Relaxed structures from a DFT study of interstitial P in YF3 (Pnma)

They can include metastable forms and reference structures, such as a clean host or a free molecule. Learned potentials proposed many of the starting structures, and made any amorphous part.

A periodic cell (F144PY48, charge -3), relaxed in r2SCAN:
193
Lattice="0 -13.7217 0 12.7464 -6.8609 0 0 -6.8609 13.1298" pbc="T T T"
Y 7.112 -11.967 0.081
Y 0.781 -11.989 0.284
Y 0.821 -5.147 0.288
Y 7.225 -5.124 0.275
F 3.349 -15.468 0.415
F 9.717 -15.432 0.376
F 9.733 -8.552 0.427
F 11.65 -17.559 0.529
F 11.665 -13.282 0.518
F 11.673 -10.726 0.527
F 3.302 -8.588 0.454
F 5.322 -3.849 0.508
F 11.661 -20.16 0.551
F 5.338 -6.313 0.588
F 5.712 -13.6 0.987
F 5.645 -10.465 0.965
F 2.205 -13.278 1.585
F 8.472 -13.282 1.581
F 2.206 -10.749 1.597
F 8.469 -10.715 1.635
F 8.535 -17.591 1.663
F 2.13 -6.418 1.653
F 8.509 -6.418 1.69
F 2.092 -3.834 1.69
F 6.568 -15.681 1.844
F 0.131 -8.561 1.799
F 0.132 -1.712 1.817
Y 10.393 -18.861 1.92
Y 4.144 -12.012 1.851
Y 10.331 -12.003 1.875
Y 4.002 -5.107 1.927
F 6.572 -8.389 1.976
Y 8.722 -15.425 2.442
Y 2.369 -15.411 2.458
Y 2.354 -8.583 2.453
Y 8.736 -8.586 2.494
F 12.613 -18.854 2.561
F 12.587 -12.007 2.567
F 6.238 -5.109 2.59
F 4.238 -16.713 2.709
F 10.616 -16.705 2.71
F 10.592 -14.13 2.704
F 10.617 -9.868 2.7
F 4.235 -7.292 2.685
F 10.616 -7.286 2.731
F 4.204 -14.145 2.781
F 6.156 -11.991 2.787
F 4.194 -9.845 2.798
F 1.066 -14.122 3.801
F 7.426 -14.146 3.789
F 1.057 -9.865 3.8
F 1.062 -7.289 3.84
F 7.492 -16.739 3.875
F 7.441 -9.85 3.884
F 7.485 -7.285 3.946
F 3.011 -5.128 3.916
F 1.07 -2.978 3.856
F 9.458 -18.861 3.984
F 3.06 -12.001 3.956
F 9.413 -11.986 3.958
Y 5.56 -15.448 4.096
Y 11.909 -15.42 4.084
Y 5.537 -8.554 4.126
Y 11.93 -8.579 4.077
Y 7.238 -18.873 4.637
Y 0.868 -11.986 4.619
Y 0.884 -5.14 4.65
F 3.317 -15.429 4.726
Y 7.203 -12.006 4.688
F 9.72 -15.43 4.757
F 9.737 -8.603 4.751
F 3.324 -8.549 4.774
F 11.725 -20.141 4.88
F 5.33 -17.592 4.908
F 11.712 -17.574 4.866
F 5.341 -13.308 4.938
F 11.707 -13.286 4.876
F 5.322 -10.688 4.947
F 11.711 -10.727 4.878
F 5.271 -6.419 4.864
F 8.612 -20.18 6.014
F 2.19 -17.595 6.016
F 8.559 -17.593 6.027
F 6.605 -15.461 6.04
F 2.127 -13.264 6
F 8.562 -13.299 5.966
F 2.143 -10.697 6.003
F 8.541 -10.721 6.029
F 2.213 -6.416 6.004
F 0.142 -15.42 6.098
F 0.17 -8.588 6.117
F 6.534 -8.589 6.188
Y 10.431 -18.862 6.268
Y 4.031 -12.009 6.277
Y 10.413 -12.014 6.266
Y 4.138 -18.82 6.461
F 6.442 -19.036 6.751
Y 2.333 -15.408 6.787
Y 8.695 -15.442 6.839
Y 8.755 -8.59 6.825
Y 2.37 -8.545 6.834
F 12.624 -18.826 6.915
F 6.239 -11.959 6.945
F 12.611 -12.02 6.908
F 4.23 -16.596 6.991
F 10.661 -21.026 7.078
F 10.642 -16.709 7.061
F 10.633 -14.155 7.059
F 4.248 -14.097 7.071
F 4.232 -9.86 7.081
F 10.649 -9.866 7.058
F 4.29 -7.303 7.101
F 7.383 -14.065 8.036
F 0.967 -16.725 8.109
F 0.955 -14.097 8.127
F 0.993 -7.297 8.14
F 7.471 -21.069 8.203
F 7.341 -16.756 8.157
F 1.05 -9.853 8.194
F 7.457 -9.907 8.21
F 2.884 -18.965 8.296
F 9.459 -18.862 8.297
F 3.02 -11.972 8.332
F 9.411 -12.007 8.319
Y 11.916 -22.297 8.475
Y 11.905 -15.439 8.459
Y 5.564 -8.647 8.472
F 5.182 -18.117 8.578
Y 5.433 -15.477 8.622
Y 7.249 -18.906 8.942
F 3.059 -15.282 8.91
Y 7.205 -12.066 9.036
Y 0.836 -11.999 9
Y 0.793 -5.153 9.01
F 9.719 -22.342 9.097
F 9.717 -15.42 9.098
F 3.319 -8.616 9.119
F 11.659 -24.452 9.261
F 5.352 -20.371 9.332
F 11.683 -20.131 9.274
F 11.696 -17.58 9.258
F 5.266 -13.291 9.321
F 11.662 -13.299 9.266
F 5.32 -10.763 9.258
F 7.014 -15.116 10.16
F 8.646 -20.213 10.291
F 1.998 -17.573 10.282
F 8.597 -17.568 10.322
F 2.047 -6.561 10.306
F 2.101 -13.255 10.367
F 8.595 -13.23 10.414
F 2.107 -10.706 10.403
F 8.523 -10.722 10.397
F 6.555 -22.406 10.537
F 0.092 -15.426 10.52
F 0.135 -8.601 10.528
Y 3.999 -18.989 10.622
Y 10.409 -18.86 10.657
Y 3.997 -11.987 10.687
Y 10.406 -11.991 10.671
F 6.569 -19.022 11.04
P 4.786 -16.575 10.962
Y 2.402 -15.458 11.134
Y 8.744 -22.304 11.175
Y 8.773 -15.424 11.225
Y 2.34 -8.588 11.217
F 12.553 -25.741 11.337
F 12.599 -18.851 11.332
F 6.256 -11.981 11.325
F 10.621 -23.575 11.461
F 4.231 -21.117 11.525
F 10.639 -21.016 11.466
F 10.659 -16.72 11.471
F 10.658 -14.146 11.479
F 4.245 -9.874 11.459
F 4.109 -13.903 11.695
F 2.565 -18.915 12.368
F 7.449 -21.037 12.497
F 7.475 -23.589 12.611
F 1.02 -16.686 12.589
F 7.502 -16.652 12.572
F 1.05 -14.118 12.593
F 7.42 -14.107 12.61
F 1.037 -9.867 12.609
F 1.008 -7.336 12.614
F 4.824 -18.972 12.733
F 9.392 -18.852 12.692
Y 11.94 -22.278 12.825
F 9.433 -12.008 12.754
F 2.995 -11.872 12.782
Y 5.578 -22.32 12.884
Y 11.91 -15.443 12.866
Y 5.511 -15.332 13.071

A periodic cell (F72PY24, charge -3), relaxed in r2SCAN with forces of up to 0.30 eV/Å left:
97
Lattice="6.3732 -6.8609 4.3766 -6.3732 -6.8609 -4.3766 6.3732 0 -8.7532" pbc="T T T"
F 2.111 -6.416 -11.454
Y 2.347 -8.528 -10.605
F 3.963 -2.889 -10.318
F 1.025 -7.263 -9.265
F 3.027 -5.173 -9.176
Y 5.637 -8.441 -9.097
Y 5.472 -1.71 -9.068
Y 0.824 -5.095 -8.509
F 3.322 -8.514 -8.355
F 5.306 -10.718 -8.193
F -1.051 -6.431 -8.209
F 5.348 -6.403 -8.133
F 5.285 -3.671 -8.007
F 2.15 -3.691 -7.356
F 2.078 -10.695 -7.087
F 8.41 -10.719 -7.146
F 2.09 -6.401 -7.147
F 0.134 -8.586 -6.963
F 8.45 -6.276 -7.009
Y 3.977 -5.09 -6.9
F 8.468 -3.764 -6.942
F 6.528 -1.625 -6.943
Y 3.978 -11.975 -6.845
F 6.147 -8.546 -6.735
Y 8.561 -8.498 -6.416
Y 2.326 -8.552 -6.293
Y 2.373 -1.692 -6.284
F 6.192 -12.033 -6.179
F -0.098 -5.128 -6.246
F 6.114 -5.117 -6.057
F 4.126 -9.873 -5.997
F -2.118 -7.302 -6.021
F 4.256 -2.888 -6.002
F 4.233 -0.36 -5.988
F 4.102 -7.207 -5.923
F 2.747 -4.639 -5.27
F 7.355 -9.828 -4.993
F 0.998 -7.327 -4.96
F 1.05 -9.87 -4.909
F -5.336 -7.287 -4.895
F 7.429 -7.265 -4.886
F 1.085 -2.914 -4.883
F 3.026 -12.042 -4.778
F -3.342 -5.143 -4.774
F 7.371 -2.962 -4.847
F 9.388 -5.105 -4.688
Y -0.835 -8.577 -4.561
Y 5.457 -8.538 -4.598
Y 5.512 -1.712 -4.617
Y 0.831 -12.014 -4.064
Y 0.982 -5.202 -4.123
Y 7.129 -5.124 -4.049
F 5.298 -10.742 -3.889
F 3.325 -8.731 -3.897
F -3.042 -8.538 -3.93
F 9.764 -8.422 -3.872
F -1.117 -6.394 -3.893
F 11.634 -6.432 -3.859
F 3.345 -1.645 -3.942
F -1.025 -10.763 -3.815
F -0.946 -3.883 -3.819
F 5.235 -3.877 -3.769
F 5.428 -6.465 -3.699
F 2.998 -6.229 -3.738
F 2.205 -10.818 -2.756
F 2.145 -13.317 -2.689
F 8.465 -6.395 -2.68
F 2.232 -3.777 -2.742
F 0.04 -8.915 -2.587
F 6.557 -8.598 -2.573
Y -2.372 -5.067 -2.505
F 0.124 -1.71 -2.519
Y 4.066 -12.042 -2.441
Y 3.95 -5.236 -2.165
Y 2.374 -1.712 -1.881
F -0.173 -12.139 -1.807
Y 2.407 -8.753 -1.76
F -2.155 -7.239 -1.66
P 1.178 -6.496 -1.742
F 6.242 -5.131 -1.727
F 4.389 -9.964 -1.647
F -2.148 -9.824 -1.595
F 4.287 -7.407 -1.609
F 4.258 -2.959 -1.571
F -0.662 -4.502 -1.389
F 0.97 -10.165 -0.722
F 7.458 -7.259 -0.507
F 1.108 -2.901 -0.448
Y 5.622 -8.604 -0.259
F 3.178 -4.902 -0.086
Y 0.777 -12.063 0.298
Y 0.789 -4.992 0.325
F 1.352 -8.201 0.368
F 3.592 -8.763 0.474
F 5.308 -6.442 0.523
Y 4.01 -5.098 1.996
F 4.155 -7.252 2.713

A periodic cell (F72PY24, charge +3), relaxed in r2SCAN with forces of up to 0.24 eV/Å left:
97
Lattice="6.3732 -6.8609 4.3766 -6.3732 -6.8609 -4.3766 6.3732 0 -8.7532" pbc="T T T"
F 2.151 -6.272 -11.506
Y 2.123 -8.385 -11.166
F 4.022 -10.058 -10.045
F 1.777 -9.908 -9.329
F 1.094 -7.444 -9.318
Y 5.704 -8.445 -9.069
F 3.07 -5.171 -9.139
Y 5.448 -1.671 -9.029
P 3.148 -10.448 -8.585
F -1.058 -6.379 -8.353
Y 0.912 -5.177 -8.448
F 5.313 -6.4 -8.256
F 5.276 -13.176 -8.218
F 3.404 -8.764 -8.198
F 5.282 -3.839 -8.208
F 5.568 -10.567 -8.085
F 8.532 -10.668 -7.157
F 1.805 -10.554 -7.168
F 8.425 -6.443 -7.164
F 2.179 -6.468 -7.085
F 2.154 -3.875 -7.088
F 0.166 -8.48 -6.922
F 6.508 -8.494 -6.945
F 6.361 -1.839 -6.856
Y 4.051 -5.118 -6.79
Y 4.289 -12.087 -6.478
Y 8.701 -8.591 -6.336
Y 2.35 -1.722 -6.31
F 6.43 -12.071 -6.165
F -0.128 -5.158 -6.215
Y 2.307 -8.455 -6.055
F -2.117 -7.275 -6.139
F 4.268 -7.321 -6.063
F 6.262 -5.103 -6.109
F 4.098 -9.893 -6
F 4.268 -0.52 -6.032
F 4.204 -3.02 -5.947
F 9.039 -5.157 -5.087
F 7.437 -9.901 -4.931
F 1.009 -9.85 -4.86
F 7.411 -7.372 -4.854
F 1.051 -2.978 -4.917
F 0.999 -7.24 -4.817
F -3.295 -5.112 -4.79
F 3.003 -12.031 -4.67
Y 5.543 -8.653 -4.679
Y -0.856 -8.539 -4.705
F -5.31 -7.343 -4.699
F 3.035 -5.128 -4.736
Y 5.461 -1.697 -4.553
F -3.023 -8.547 -4.165
Y 0.813 -11.985 -4.058
Y 0.792 -5.098 -4.092
F 5.313 -10.782 -3.958
F 3.314 -8.557 -3.995
F 9.67 -8.559 -3.988
F 3.289 -1.667 -3.99
F 5.17 -6.506 -3.872
Y 7.03 -5.43 -3.944
F -1.07 -3.824 -3.855
F 5.485 -3.843 -3.877
F -1.145 -10.652 -3.813
F -1.119 -6.42 -3.823
F 2.122 -10.698 -2.691
F 2.111 -6.401 -2.736
F 8.687 -6.283 -2.72
F 2.066 -3.831 -2.688
F 2.041 -13.243 -2.602
F 6.532 -8.527 -2.616
F 0.061 -8.572 -2.542
Y 3.952 -5.114 -2.493
F 0.1 -1.624 -2.546
Y 4.027 -11.988 -2.448
Y -2.344 -5.085 -2.437
Y 2.305 -1.685 -1.972
Y 2.393 -8.534 -1.931
F -0.248 -11.97 -1.829
F 6.177 -5.206 -1.796
F -0.166 -5.132 -1.803
F 4.255 -2.978 -1.766
F 4.291 -9.825 -1.737
F 4.234 -7.254 -1.67
F -2.141 -2.961 -1.656
F -2.297 -7.484 -1.646
F 1.13 -9.769 -0.558
F 7.463 -7.254 -0.556
F 1.098 -7.206 -0.578
F 1.001 -2.925 -0.5
F 3.025 -5.153 -0.439
Y 5.554 -8.56 -0.311
Y 0.88 -11.921 0.158
Y 0.798 -5.076 0.25
F 3.362 -8.527 0.364
F 5.343 -6.431 0.461
F 2.21 -3.777 1.505
Y 3.962 -5.272 1.671
F 4.174 -7.243 2.715

A periodic cell (F72PY24, charge +3), relaxed in r2SCAN with forces of up to 0.20 eV/Å left:
97
Lattice="6.3732 -6.8609 4.3766 -6.3732 -6.8609 -4.3766 6.3732 0 -8.7532" pbc="T T T"
F 2.229 -6.503 -11.5
Y 2.154 -8.564 -10.549
F 0.871 -7.248 -9.358
F 3.053 -5.221 -9.196
Y 5.532 -1.741 -9.03
Y 5.588 -8.562 -8.733
F 3.326 -8.614 -8.517
Y 0.866 -5.163 -8.526
F 5.267 -10.724 -8.298
F 5.258 -6.419 -8.31
F 5.317 -3.875 -8.228
F -1.186 -6.747 -7.854
F 0.476 -8.625 -7.273
F 2.164 -6.517 -7.175
F 2.17 -10.732 -7.081
F 8.448 -6.512 -7.117
F 2.062 -3.947 -7.051
F 8.462 -10.776 -6.993
F 8.518 -3.921 -6.99
Y 4.028 -12.038 -6.874
F 6.446 -1.754 -6.949
F 6.543 -8.583 -6.822
Y 4.003 -5.169 -6.837
Y 2.308 -1.704 -6.34
F 6.22 -12.016 -6.204
Y 2.496 -8.651 -6.242
Y 8.733 -8.638 -6.239
F 6.209 -5.191 -6.204
F 4.351 -9.882 -6.067
F 4.316 -7.337 -6.087
F -0.23 -5.393 -6.105
F 4.167 -3.016 -6.103
F 4.226 -0.405 -6.02
Y -0.641 -7.771 -5.65
F -2.635 -7.039 -5.728
F 0.873 -9.677 -4.97
F -5.311 -7.293 -4.913
F 1.303 -7.177 -4.916
F 7.357 -3.058 -4.944
F 1.067 -2.961 -4.877
F 3.062 -11.923 -4.757
F 7.43 -9.873 -4.823
F 7.453 -7.317 -4.848
F 9.433 -5.137 -4.777
Y 5.434 -1.802 -4.759
F 3.082 -5.131 -4.732
F -3.37 -4.93 -4.733
Y 5.562 -8.586 -4.574
Y 0.847 -11.915 -4.223
Y 7.198 -5.169 -4.125
F 3.251 -1.7 -4.067
F 3.356 -8.625 -3.981
F 9.699 -8.596 -4.001
Y 0.904 -5.042 -4.041
F 11.688 -6.449 -3.879
F -0.939 -6.332 -3.886
F 5.284 -3.866 -3.868
F -1.038 -3.81 -3.884
F 5.348 -10.844 -3.822
F -1.206 -10.588 -3.817
F -3.086 -8.899 -3.756
F 5.316 -6.436 -3.836
P -1.395 -8.957 -3.284
F 1.991 -13.176 -2.791
F 2.037 -10.607 -2.739
F 2.129 -6.411 -2.658
F 8.495 -6.409 -2.712
F 2.205 -3.829 -2.665
F 0.063 -1.698 -2.578
Y 3.875 -11.888 -2.487
F 6.482 -8.6 -2.535
Y -2.332 -5.086 -2.521
Y 4.041 -5.123 -2.464
F 0.039 -8.932 -2.36
Y 2.224 -1.659 -2.067
F -1.944 -7.559 -1.964
F -2.01 -9.783 -1.91
F -0.239 -11.908 -1.809
Y 2.404 -8.529 -1.827
F -0.129 -5.091 -1.817
F 6.214 -5.071 -1.829
F 4.334 -2.638 -1.774
F 4.249 -9.814 -1.704
F 4.253 -7.253 -1.652
F -2.126 -3.026 -1.663
F 0.978 -7.284 -0.569
F 7.41 -7.248 -0.565
F 1.084 -2.97 -0.523
F 1.084 -9.807 -0.378
F 3.07 -5.103 -0.358
Y 5.543 -8.532 -0.282
Y 0.825 -12.011 0.259
Y 0.827 -5.115 0.273
F 3.337 -8.555 0.385
F 5.347 -6.327 0.484
Y 3.947 -5.342 1.926
F 4.235 -7.358 2.694

A periodic cell (F72PY24, charge -5), relaxed in r2SCAN with forces of up to 0.24 eV/Å left:
97
Lattice="6.3732 -6.8609 4.3766 -6.3732 -6.8609 -4.3766 6.3732 0 -8.7532" pbc="T T T"
F 2.028 -6.391 -11.436
Y 2.177 -8.574 -10.792
F 3.677 -2.934 -10.22
F 0.966 -7.274 -9.334
F 3.056 -5.191 -9.26
Y 5.457 -8.59 -9.056
Y 5.456 -1.744 -9.142
Y 0.819 -5.133 -8.598
F 3.271 -8.634 -8.39
F 5.546 -6.372 -8.408
F 5.17 -10.752 -8.28
F -1.133 -6.385 -8.271
F 5.342 -3.736 -8.129
F 2.151 -6.505 -7.337
F 2.19 -3.809 -7.343
F 2.013 -10.699 -7.152
F 8.315 -10.693 -7.247
F 8.513 -6.325 -7.145
Y 4.051 -5.169 -7.07
F 0.122 -8.552 -7.02
Y 3.878 -12.014 -6.885
F 6.164 -8.709 -6.845
F 6.253 -1.569 -6.83
F 8.415 -3.931 -6.727
Y 8.445 -8.492 -6.574
F 0.07 -5.198 -6.46
Y 2.297 -8.569 -6.355
F 6.116 -12.016 -6.253
Y 2.318 -1.691 -6.342
F 4.214 -7.322 -6.175
F 4.104 -9.915 -6.057
F 6.027 -5.136 -6.057
F 4.133 -2.996 -5.976
F 4.123 -0.343 -6.013
F -1.978 -7.167 -5.929
F 2.917 -5.271 -5.312
F 0.987 -3.02 -5.16
F 0.981 -7.297 -5.059
F 7.358 -9.844 -5.029
F 7.329 -7.25 -5.032
F 2.897 -11.976 -4.908
F 1.045 -9.827 -4.944
F 7.28 -2.933 -4.873
F -5.353 -7.256 -4.847
F -3.489 -5.184 -4.758
Y 5.437 -8.563 -4.651
F 9.321 -5.19 -4.672
F -1.283 -4.251 -4.666
Y -0.823 -8.53 -4.59
Y 5.405 -1.697 -4.623
Y 0.973 -5.122 -4.332
F 3.262 -8.6 -4.099
Y 7.013 -5.123 -4.086
Y 0.838 -12.052 -4.029
F 3.254 -1.555 -3.987
F 5.281 -10.74 -3.931
F 11.55 -6.411 -3.937
F -2.876 -8.474 -3.829
F 9.777 -8.414 -3.84
F 5.224 -6.45 -3.824
F -0.924 -6.436 -3.683
F 5.249 -3.838 -3.741
F -0.806 -10.581 -3.589
F 2.681 -3.857 -3.428
F 2.374 -6.484 -3.212
F 2.196 -10.655 -2.773
F 6.62 -8.57 -2.796
F 2.269 -13.153 -2.728
F 8.345 -6.416 -2.734
Y -2.366 -5.032 -2.593
F 0.21 -8.316 -2.437
Y 4.095 -11.952 -2.32
P -0.01 -3.811 -2.173
Y 3.866 -5.12 -2.074
Y 2.159 -2.13 -1.959
F 4.257 -9.685 -1.9
Y 2.397 -8.454 -1.882
F -0.168 -12.193 -1.805
F -2.196 -9.82 -1.662
F 6.2 -5.097 -1.713
F -2.24 -7.261 -1.621
F 4.359 -7.343 -1.603
F 4.311 -2.899 -1.586
F 2.187 -6.362 -0.985
F 0.821 -10.122 -0.803
F 7.343 -7.327 -0.554
Y 5.578 -8.727 -0.042
F 1.151 -8.048 0.105
Y 1.079 -4.818 0.093
F 3.402 -4.605 0.111
Y 0.719 -12.073 0.249
F 1.271 -2.582 0.208
F 3.417 -8.809 0.351
F 5.196 -6.322 0.482
F 6.52 -7.932 1.803
Y 4.033 -5.14 2.081
F 4.077 -7.344 2.657

A periodic cell (F72PY24, charge -4, atomic moments summing to 0.8 μB), relaxed in r2SCAN with forces of up to 0.24 eV/Å left:
97
Lattice="6.3732 -6.8609 4.3766 -6.3732 -6.8609 -4.3766 6.3732 0 -8.7532" pbc="T T T"
F 2.089 -6.479 -11.596
Y 2.275 -8.658 -10.72
F 0.902 -7.372 -9.395
F 3.019 -4.978 -9.393
Y 5.399 -8.644 -9.05
F -1.21 -5.937 -9.083
Y 5.504 -1.755 -9.091
Y 0.891 -5.188 -8.655
F 3.206 -8.764 -8.472
F 5.196 -10.783 -8.302
F 5.295 -3.924 -8.264
F 5.276 -6.483 -8.224
F -2.197 -7.536 -7.626
F 2.577 -6.512 -7.623
F 0.129 -9.094 -7.297
F 2.213 -10.826 -7.162
F 8.502 -10.67 -7.192
F 8.466 -6.508 -7.206
F 2.195 -3.929 -7.189
F 8.368 -3.972 -7.133
F 6.466 -1.741 -7.073
F 6.47 -8.611 -6.997
Y -2.345 -5.313 -6.934
Y 4.056 -5.204 -6.767
Y 4.075 -12.067 -6.688
F 6.413 -11.872 -6.467
Y 2.226 -1.821 -6.412
Y 8.704 -8.594 -6.346
Y 2.039 -8.44 -6.329
P 0.112 -6.196 -6.293
F 6.242 -5.264 -6.225
F 4.277 -3.051 -6.2
F 4.082 -0.606 -6.167
F 4.28 -9.964 -5.988
F 4.169 -7.339 -5.979
F -2.638 -7.18 -5.401
F 0.815 -3.14 -5.105
F 7.304 -3.106 -5.076
F 1.008 -10.012 -4.994
F 7.412 -7.305 -4.962
F 7.435 -9.832 -4.944
F 9.299 -5.244 -4.93
F 2.849 -12.049 -4.8
Y -0.754 -8.449 -4.764
F -3.419 -5.006 -4.814
Y 5.511 -8.617 -4.711
F 3.009 -5.238 -4.71
Y 5.374 -1.767 -4.714
F 2.933 -2.194 -4.355
Y 0.737 -12.032 -4.134
F 9.66 -8.622 -4.102
F 1.352 -7.71 -4.118
Y 7.214 -5.148 -4.113
Y 0.801 -5.17 -3.989
F 5.181 -3.993 -4.034
F -1.12 -10.784 -3.935
F -3.211 -8.885 -3.919
F 3.52 -8.69 -3.859
F 5.313 -6.454 -3.87
F 11.629 -6.473 -3.853
F -1.123 -3.913 -3.877
F 5.428 -10.652 -3.707
F -0.982 -6.521 -3.557
F 1.999 -10.739 -2.757
F 8.485 -6.48 -2.777
F 1.965 -13.294 -2.742
F 2.126 -3.847 -2.697
F 0.121 -1.764 -2.695
F 6.439 -8.512 -2.637
Y -2.434 -5.172 -2.574
F 2.106 -6.269 -2.462
Y 4.014 -5.135 -2.476
F -0.102 -8.742 -2.444
Y 2.2 -8.592 -2.089
Y 2.36 -1.695 -2.032
F 6.203 -5.176 -1.879
F -0.255 -12.029 -1.849
F -0.254 -5.085 -1.754
F -2.123 -2.979 -1.759
F 4.245 -2.95 -1.773
F -2.248 -9.961 -1.695
F 4.108 -9.897 -1.655
F 4.166 -7.299 -1.687
F -2.293 -7.314 -1.606
F 0.942 -7.346 -0.576
F 7.342 -7.348 -0.6
F 0.979 -3.024 -0.619
F 0.95 -0.457 -0.628
F 0.983 -9.87 -0.54
Y 5.438 -8.636 -0.363
F 3.037 -5.113 -0.382
Y 0.79 -12.009 0.168
Y 0.783 -5.195 0.2
F 3.299 -8.563 0.378
F 5.246 -6.481 0.469
Y 3.94 -5.156 1.824
F 4.223 -7.298 2.663

A periodic cell (F72PY24, charge +3), relaxed in r2SCAN:
97
Lattice="6.3732 -6.8609 4.3766 -6.3732 -6.8609 -4.3766 6.3732 0 -8.7532" pbc="T T T"
Y 2.401 -8.709 -10.424
F 4.148 -7.194 -10.28
F 1.134 -7.222 -9.337
Y 5.573 -8.493 -9.034
F 3.013 -5.111 -8.983
Y 5.491 -1.617 -8.94
Y 0.846 -5.101 -8.453
F 5.288 -3.921 -8.517
F 3.338 -8.579 -8.332
F -1.022 -6.396 -8.318
F 5.365 -6.347 -8.287
F 5.249 -10.617 -8.197
F 8.674 -10.925 -7.115
F 2.126 -10.679 -7.099
F 8.505 -6.382 -7.115
F 8.561 -3.809 -7.103
F 0.192 -8.628 -6.977
F 6.53 -8.556 -6.98
F 2.11 -6.403 -7.009
F 2.113 -3.839 -7.016
F 6.614 -1.681 -6.948
Y 3.967 -11.956 -6.835
Y 4.061 -5.112 -6.81
Y 2.407 -8.54 -6.275
Y 8.706 -8.503 -6.341
Y 2.338 -1.688 -6.338
F 6.298 -11.98 -6.239
F -0.17 -5.054 -6.227
F 6.258 -5.04 -6.244
F 4.331 -2.95 -6.182
F 4.297 -7.255 -6.09
F -1.82 -7.146 -6.052
F 4.242 -0.406 -6.089
F 4.251 -9.827 -6.03
F 7.48 -9.842 -4.954
F 1.179 -9.911 -4.899
F 0.886 -7.257 -4.887
F 7.433 -7.247 -4.927
F -3.449 -5.325 -4.941
F 7.384 -3.001 -4.855
F 3.052 -11.982 -4.771
Y -0.68 -8.826 -4.825
F 3.081 -5.088 -4.788
F 9.372 -5.076 -4.768
F 1.048 -2.946 -4.82
Y 5.575 -8.52 -4.68
Y 5.545 -1.681 -4.713
P -3.212 -7.008 -4.523
Y 0.911 -5.112 -4.221
Y 0.823 -12.062 -4.097
Y 7.184 -5.133 -4.088
F 3.356 -1.742 -4.112
F 3.331 -8.545 -4.04
F 9.667 -8.548 -3.995
F -1.048 -10.78 -3.923
F 5.358 -10.662 -3.939
F 5.311 -6.398 -3.867
F -1.803 -6.477 -3.836
F 11.604 -6.324 -3.838
F -1.085 -4.009 -3.818
F 5.273 -3.817 -3.843
F -2.717 -8.588 -3.672
F -4.048 -6.631 -3.092
F 2.241 -13.317 -2.773
F 2.177 -6.441 -2.824
Y 4.054 -11.9 -2.698
F 2.107 -10.737 -2.715
F 0.1 -8.51 -2.652
F 8.457 -6.391 -2.679
F 2.102 -3.932 -2.746
F 6.5 -8.577 -2.569
F -0.028 -1.754 -2.607
Y 4.028 -5.148 -2.459
Y 2.113 -1.782 -2.285
Y 2.327 -8.546 -1.98
Y -2.098 -4.924 -1.954
F 0.035 -5.278 -1.925
F -0.147 -11.905 -1.825
F 6.216 -5.096 -1.79
F 4.197 -9.898 -1.678
F 4.228 -7.303 -1.69
F 4.061 -2.868 -1.67
F -2.143 -2.804 -1.683
F -2.057 -9.862 -1.61
F 0.81 -0.246 -0.659
F 1.094 -7.258 -0.561
F 1.097 -2.866 -0.553
F 1.052 -9.813 -0.517
F 7.429 -7.335 -0.46
F 3.072 -5.124 -0.404
Y 5.463 -8.598 -0.318
Y 0.65 -11.835 0.305
Y 0.925 -5.09 0.26
F 3.295 -8.584 0.357
F 5.308 -6.457 0.537
Y 4.037 -5.146 1.932
F 4.207 -7.215 2.763

A periodic cell (F72PY24, charge +5), relaxed in HSE06 with forces of up to 0.15 eV/Å left:
97
Lattice="6.3732 -6.8609 4.3766 -6.3732 -6.8609 -4.3766 6.3732 0 -8.7532" pbc="T T T"
F 2.078 -6.445 -11.514
Y 2.201 -8.598 -10.904
F 3.972 -9.906 -10.386
Y 5.437 -8.75 -9.313
F 1.178 -7.342 -9.232
F 3.057 -4.999 -9.096
Y 5.514 -1.573 -9.009
Y 0.858 -5.238 -8.458
F -0.974 -6.496 -8.176
F 5.519 -3.968 -8.219
F 5.289 -10.664 -8.118
F 3.695 -8.406 -8.03
F 5.556 -6.431 -7.865
F 8.432 -3.975 -7.336
F 7.767 -6.438 -7.203
F 2.398 -10.626 -7.08
F 6.556 -8.333 -7.082
F 2 -3.724 -7.065
F 8.49 -10.789 -7.039
F 0.24 -8.677 -6.963
F 2.356 -6.37 -7.007
Y 3.849 -4.754 -6.971
F 6.411 -1.64 -6.947
Y 4.169 -11.933 -6.562
P 6.373 -6.835 -6.545
Y 2.382 -8.539 -6.236
F -0.086 -5.14 -6.217
F 6.333 -12.031 -6.143
Y 8.896 -8.917 -6.118
F -2.118 -7.316 -6.092
F 4.255 -2.883 -6.051
Y 2.396 -1.565 -6.087
F 6.189 -5.338 -6.008
F 4.294 -0.365 -5.952
F 4.979 -7.233 -5.887
F 4.313 -9.696 -5.754
F 7.19 -7.24 -5.224
F 9.05 -5.265 -5.059
F 1.027 -7.259 -4.959
F 7.455 -3.008 -4.972
F 1.103 -9.85 -4.887
F 7.224 -9.702 -4.87
F -5.4 -7.175 -4.913
F 3.104 -5.101 -4.759
F 3.035 -11.993 -4.653
Y -0.825 -8.609 -4.73
F -3.36 -5.104 -4.743
F 1.124 -2.945 -4.707
Y 5.599 -1.688 -4.609
Y 0.827 -5.142 -4.189
F -3.037 -8.54 -4.061
Y 0.824 -11.923 -3.983
F 9.689 -8.672 -3.994
F 3.167 -8.309 -3.996
F -1.126 -3.866 -4.007
F 3.359 -1.707 -3.97
F 5.308 -10.948 -3.868
Y 5.267 -8.792 -3.901
F -1.079 -6.466 -3.94
F 11.567 -6.329 -3.857
F 5.34 -3.862 -3.891
F -1.105 -10.682 -3.825
Y 7.306 -4.921 -3.777
F 5.535 -6.434 -3.674
F 8.603 -6.373 -2.71
F 2.117 -13.217 -2.621
F 2.173 -10.65 -2.63
F 0.091 -8.655 -2.612
F 2.098 -6.346 -2.627
Y -2.398 -5.245 -2.627
Y 4.087 -5.149 -2.496
F 0.086 -1.67 -2.497
Y 4.025 -12.053 -2.383
F 2.014 -3.951 -2.412
F 6.645 -8.52 -2.32
F -0.274 -5.151 -2.016
Y 2.348 -1.619 -1.954
F 4.357 -9.721 -1.924
Y 2.284 -8.523 -1.84
F -0.241 -11.856 -1.75
F 4.273 -7.326 -1.709
F 6.281 -5.016 -1.724
F 4.199 -3.022 -1.706
F -2.232 -7.298 -1.626
F -2.002 -3.086 -1.649
F 0.837 -7.238 -0.663
F 1.064 -2.724 -0.469
F 1.03 -9.809 -0.446
F 7.451 -7.205 -0.396
Y 1.104 -4.88 -0.435
F 3.204 -5.362 -0.341
Y 5.545 -8.529 -0.147
Y 0.773 -11.982 0.272
F 3.267 -8.57 0.421
F 5.344 -6.412 0.623
Y 3.99 -5.133 1.9
F 4.015 -7.301 2.671
